Formula	Space group	System	lab value	Functional	Remark	Highest Γ-point phonon frequency [cm⁻¹]
FeCuBaYO₅	P4mm, tetragonal	uniaxially strained by +1% along [001]	unstrained FeCuBaYO5 (alloy, P4/mmm): highest zone-centre phonon = 675 cm⁻¹ (300 K, Raman)	DFT (r2SCAN)	not the ground state; without LO-TO splitting	628
TiAl3-type InPd₃	I4/mmm, tetragonal	uniaxially strained by +0.75% along [110]	-	DFT (r2SCAN)	without LO-TO splitting	198